First-principles data

triclinic AlGa6As6Sb [P1], neutral Al-on-Ga antisite defect (site 1 of 6), pure-element reservoirs, 28-atom supercell by DFT-PBEsol (remark: doubtful) → E_form -0.2 eV
trigonal Pt2SnSe6 [P-3m1], neutral Se vacancy defect (site 1 of 3), pure-element reservoirs, 36-atom supercell by r²SCAN+D3(BJ) → E_form 2.2 eV
LuS, thin (001)-oriented layer, thickness ~11 Å, Y replacing the outermost Lu atoms by DFT-PBE → DOS within ~0.2 eV of E_F 0.467 states/eV per atom
In3Ga2AsSb4 [R3m] by DFT-PBE → G_H 19.69 GPa, Young's modulus (Voigt–Reuss–Hill average) 50.95 GPa, stiffness matrix element C11 68.12 GPa, stiffness matrix element C12 32.54 GPa, stiffness matrix element C13 21.91 GPa, stiffness matrix element C33 81.96 GPa
tetragonal In3P2As [I-4m2], (100) face, 8.5 Å thin film by PBE+D3(BJ) → calculated E_g (direct) 1.021 eV
tetragonal Si5GeN8 [I-4] by DFT-PBEsol → G_H 137.0 GPa, Young's modulus (Voigt–Reuss–Hill average) 347.5 GPa, energy relative to the composition-weighted average of Ge3N4 and Si3N4 in their I-43d forms 3.646 meV/atom, Poisson's ratio (Voigt–Reuss–Hill average) 0.269, empirical Vickers hardness estimate 20.68 GPa, longitudinal acoustic velocity (polycrystalline average) 10.53 km/s
Sn3SSe3Te2, As substituting for Se (site 3 of 3) in a sheet, 11.1% As-doped by DFT (r2SCAN) → thickness between the outermost atoms 3.506 angstrom, average nearest-neighbor distance at the 3-coordinate dopant site 2.697 angstrom, areal strain based on area per atom -1.231 %
FeCo2O4 [Imma], Mn substituting for Co (4-fold site), 25% Mn by SCAN → DOS within ~0.4 eV of E_F 0.225 states/eV per atom, spin polarisation in the vicinity of the Fermi level 3.51 %, total spin magnetic moment of the cell 17.99 μ_B, maximum spin magnetic moment on a single atom 4.297 μ_B
Ga8Se5S3, 2D sheet by HSE06@PBE (remark: doubtful) → conduction band minimum below the vacuum level 3.4 eV
orthorhombic Al2GaF9 [Cmmm], S substituting for F (site 4 of 4), 1 in every 18 substituted by DFT (r2SCAN) → ΔE_sub 7.0 eV
alpha-HGaO2, (010) face, 6.0 Å thin film by DFT-PBEsol → E_vac − E_VBM 7.4 eV
beta-Si3N4 [P63/m], (0001) face, 5.9 Å thin film by DFT-PBEsol (remark: doubtful: it includes the strain energy of another functional's geometry) → specific surface energy 2.8 J/m2 [lab value: Si3N4 (phase not stated): mean surface energy 1.8 J/m² (clean powder)]
cubic Th3Y [Pm-3m], (111) face, 8.6 Å thin film by DFT-PBEsol → workfunction 3.7 eV
orthorhombic SnHfO4 [Cmmm], neutral Hf vacancy defect, pure-element reservoirs, 24-atom supercell by PET-OMat-S (machine-learned potential) → E_form 17.0 eV
tetragonal Ti2ZrPb3O9 [P4mm], Bi substituting for Pb (site 3 of 3), 1 in every 6 substituted by DFT-PBE → cell length a 3.967 angstrom, lattice parameter c 13.42 angstrom, average nearest-neighbor distance at the 4-coordinate dopant site 2.322 angstrom, relative variation of the volume per atom -2.219 %
B1 GdN by DFT-PBE → cell length a 4.984 angstrom, density 9.191 g/cm3, mean distance to the closest neighbouring atom 2.492 angstrom, Gd–neighbour distance averaged over the 6 closest atoms 2.492 angstrom [lab value: a = 4.97 Å (fcc), density 9.1 g/cm³ (cubic, 298 K)]
rhombohedral YLiS2 [R-3m], (11-20) face, 7.7 Å thin film by HSE06@PBE → calculated E_g (direct) 3.382 eV
wurtzite ZnS [P63mc] by DFT (r2SCAN) → cell length a 3.807 angstrom, lattice parameter c 6.247 angstrom [lab value: a = 3.82, c = 6.238 Å (wurtzite)]
rhombohedral AgLiCl2 [R3m], (11-20) face, 4.0 Å thin film by DFT (r2SCAN) → E_vac − E_VBM 6.6 eV
L10 AuPd, (110) face, 12.0 Å thin film by DFT (LDA) → workfunction 5.7 eV
hexagonal PbS [P63mc], neutral F interstitial, 36-atom simulation cell by vdW-DF-C09 (remark: doubtful: this method may have relaxed the cell to another structure than the given one) → calculated energy gap between occupied and unoccupied states 0.000 eV
GaAlSb2 [Cm] by DFT-PBE → cell volume per atom 24 Å^3/atom
monoclinic Al2GaInCu4O8 [P2/m] by MACE-MPA-0+D3(BJ) (machine-learned potential) → K_0 153 GPa
TiSi2TaC4 [P3m1], neutral Ta vacancy, 32-atom cell, from the pure elements by DFT-PBE → E_form 4.0 eV
trigonal HgCd5S6 [P3m1], P substituting for S (site 1 of 6), 1 in every 18 substituted by DFT-PBEsol (remark: doubtful) → total spin magnetic moment of the cell 0.152 μ_B, maximum spin magnetic moment on a single atom 0.034 μ_B
hexagonal VSc6Te2 [P-62m] by DFT-PBE (remark: doubtful: it includes the strain energy of another functional's geometry) → E_f -0.5 eV/atom
trigonal PtSeTe [P3m1] by DFT-PBEsol → cell length a 3.914 angstrom, lattice parameter c 4.932 angstrom, density 10.19 g/cm3, mean distance to the closest neighbouring atom 2.599 angstrom, minimum interatomic distance 2.576 angstrom
hexagonal TlScS2 [P63/mmc], (11-20) face, 9.3 Å thin film by hybrid DFT (HSE06) → calculated bandgap energy 2.1 eV [lab value: bulk TlScS2 (P63/mmc): band gap 1.51 eV (optical)]
tetragonal KSbF6 [P42/mcm] by DFT-PBE → cell volume per atom 18 Å^3/atom
triclinic NbTaO5 [P1], Mo substituting for Nb, 1 in every 4 substituted by DFT-PBE (remark: doubtful) → total spin magnetic moment of the cell 1 μ_B
rhombohedral Si2GeSn [R3m], Bi substituting for Sn, 1 in every 7 substituted by DFT-PBEsol → ΔE_sub 1.0 eV
PbSnO2, 2D sheet by DFT-PBEsol → conduction band minimum below the vacuum level 2.2 eV